First-principles data

crystal  symmetry  case  theory  calculated bandgap energy [eV]  expt.
LiTaNb  Cmme  -  r²SCAN  0.00  -
GdCl2 (gadolinium(II) chloride)  P-3m1  -  r2SCAN+rVV10  0.78  -
Mn2Tl7F11  C2/m  -  r2SCAN+U  2.49  -
Zr3Te2S2Cl4  P2  -  HSE06 with spin-orbit coupling  0.64  -
PbBiO2Cl  I4mm  -  HSE  2.80  PbBiO2Cl (alloy, I4/mmm): band gap 2.55 eV (optical absorption edge)
Au3CsS2  C2  -  HSEsol  3.63  -
(C3H7N2S3)(SCN)  P1  -  r2SCAN+D4  2.61  -
Heusler InAu2Y  Fm-3m  -  r²SCAN  0.00  -
LaAsS  Pnma  start: r²SCAN  GW (G0W0@r2SCAN)  0.86  -
OsO2 (osmium(IV) oxide)  P42/mnm  -  r²SCAN  0.00  -
Hf3TeSe6  P21/m  -  r2SCAN+rVV10  0.38  -
TaLi3Se4  P-43m  start: r²SCAN  GW (G0W0@r2SCAN)  4.63  -
LiBH4 (lithium tetrahydridoborate)  P42/nmc  -  HSE  7.09  -
Bi2ZnTiO6 (bismuth zinc titanate)  Cm  -  HSE  3.23  -
OsMg3H6  Amm2  -  HSE  1.97  -
GaOsSc2  P4/mmm  -  r²SCAN  0.00  -